HSE06 run on Zn₃AsBr₂I (Pm, #6), neutral bromine on the arsenic site, 28-atom supercell finished: calculated maximum bandgap in the neighbourhood of the Fermi energy = 1.572 eV, calculated HOMO-LUMO gap = 1.572 eV
r2SCAN+D3(BJ) run on PtSn₂S₃Se₃ (P3m1, #156) finished: calculated maximum bandgap in the neighbourhood of the Fermi energy = 0.485 eV, calculated HOMO-LUMO gap = 0.485 eV
HSE06 run on TlNa₄I₅ (Immm, #71), lead substituting for sodium (site 1 of 2), substitution level 1/12 finished: calculated maximum bandgap in the neighbourhood of the Fermi energy = 2.469 eV, calculated HOMO-LUMO gap = 0.721 eV, total spin magnetic moment of the cell = 1 Bohr magnetons, maximum local spin moment = 0.436 Bohr magnetons
HSE06 run on FeRuSr₂O₆ (C2/m, #12), neutral strontium vacancy defect, 40-atom supercell finished: calculated maximum bandgap in the neighbourhood of the Fermi energy = 0.377 eV, calculated HOMO-LUMO gap = 0.000 eV, total spin magnetic moment of the cell = 30 Bohr magnetons, maximum local spin moment = 4.108 Bohr magnetons
HSE06 run on chalcopyrite CdSiAs₂, rhenium substituting for silicon, substitution level 1/8 (remark: doubtful) finished: calculated maximum bandgap in the neighbourhood of the Fermi energy = 0.357 eV, total spin magnetic moment of the cell = 0.999 Bohr magnetons, maximum local spin moment = 0.690 Bohr magnetons; vs expt.: undoped CdSiAs2 (I-42d): band gap = 1.6 eV
DD-RSH-CAM run on Rb2CuBr3 (Pnma) finished: calculated maximum bandgap in the neighbourhood of the Fermi energy = 5.928 eV, calculated HOMO-LUMO gap = 5.928 eV
B3PW91 run on SrCaU2O8 (P2/m), neutral O vacancy (site 3 of 4), 24-atom cell (remark: doubtful) finished: calculated maximum bandgap in the neighbourhood of the Fermi energy = 1.510 eV, calculated HOMO-LUMO gap = 1.510 eV
HSE06 run on RbTe (Pbam, #55), neutral tellurium self-interstitial, 32-atom supercell finished: calculated maximum bandgap in the neighbourhood of the Fermi energy = 1.691 eV, calculated HOMO-LUMO gap = 1.691 eV
vdW-DF run on MgO₂ (Pa3̄, #205), rhenium substituting for magnesium, substitution level 1/8 (remark: doubtful: the cells may be in different spin or electronic states, so their differences needn't come from the stated change) finished: calculated maximum bandgap in the neighbourhood of the Fermi energy = 0.297 eV; vs expt.: MgO2 (Pa-3): optical gap = 4.41 eV (nanostructure, UV-Vis absorption)
B3PW91 run on Pt₂HfSe₃Te₃ (Cm, #8) (remark: doubtful) finished: calculated maximum bandgap in the neighbourhood of the Fermi energy = 0.695 eV, calculated HOMO-LUMO gap = 0.695 eV
r²SCAN run on ordered Mg₀.₅Cd₀.₂₅Hg₀.₂₅Te (Amm2, #38), neutral lithium in an interstitial position, 32-atom supercell finished: calculated maximum bandgap in the neighbourhood of the Fermi energy = 1.208 eV, calculated HOMO-LUMO gap = 0.000 eV
HSE06 run on ordered Hf₀.₅Ti₀.₅GeO₄ (Cm, #8) finished: calculated maximum bandgap in the neighbourhood of the Fermi energy = 4.602 eV, calculated HOMO-LUMO gap = 4.602 eV
HSE06+D3(BJ) run on Sn₃ZrS₆Se₂ (P3m1, #156) finished: calculated maximum bandgap in the neighbourhood of the Fermi energy = 1.179 eV, calculated HOMO-LUMO gap = 1.179 eV
HSE06+D3(BJ) run on Si₂Te₂I (P1̄, #2), phosphorus substituting for silicon (next to 1 Si and 3 Te), substitution level 1/12 (remark: doubtful) finished: calculated maximum bandgap in the neighbourhood of the Fermi energy = 0.780 eV
HSE06 run on NiPt₂Ti₃Si₃ (P3m1, #156) finished: calculated maximum bandgap in the neighbourhood of the Fermi energy = 1.355 eV, calculated HOMO-LUMO gap = 1.355 eV
rMGGAC run on PbB₂O₃F₂ (P31m, #157), neutral copper in an interstitial position, 24-atom supercell finished: calculated maximum bandgap in the neighbourhood of the Fermi energy = 2.326 eV, calculated HOMO-LUMO gap = 0.000 eV
PBEsol run on TlZnCl3 (C2/m), neutral Cl vacancy (1-fold site), 30-atom cell finished: calculated maximum bandgap in the neighbourhood of the Fermi energy = 2.499 eV, calculated HOMO-LUMO gap = 0.461 eV
HSE06 run on Ga5P4Sb (R3m), As substituting for P (site 2 of 4), 1 in 16 finished: calculated maximum bandgap in the neighbourhood of the Fermi energy = 0.657 eV, calculated HOMO-LUMO gap = 0.657 eV
HSE06 run on RbBeCl3 (Cmc21), neutral Be vacancy, 30-atom cell finished: calculated maximum bandgap in the neighbourhood of the Fermi energy = 3.909 eV, calculated HOMO-LUMO gap = 3.909 eV
r2SCAN+SOC run on HZnOF (Pnma, #62), aluminum substituting for zinc, substitution level 1/8 finished: calculated maximum bandgap in the neighbourhood of the Fermi energy = 3.164 eV, calculated HOMO-LUMO gap = 0.000 eV; vs expt.: undoped HZnOF (Pna21): optical gap = 3.25 eV (298 K, indirect transition assumed in Tauc analysis, UV-Vis Tauc plot)
HSE06 run on ordered Mg₀.₂₅Zn₀.₇₅Se (P4̄3m, #215) finished: calculated maximum bandgap in the neighbourhood of the Fermi energy = 2.649 eV, calculated HOMO-LUMO gap = 2.649 eV
BEEF-vdW run on Cs2MoCl4I2 (I4/mmm), neutral Cl vacancy, 36-atom cell (remark: doubtful) finished: calculated maximum bandgap in the neighbourhood of the Fermi energy = 0.343 eV
HSEsol run on Pb₇S₆Te (R3̄m, #166) finished: calculated maximum bandgap in the neighbourhood of the Fermi energy = 0.780 eV, calculated HOMO-LUMO gap = 0.780 eV
HSE06 run on FeAg₂GeSe₄ (Pm, #6), aluminum substituting for germanium, substitution level 1/4 finished: calculated maximum bandgap in the neighbourhood of the Fermi energy = 1.366 eV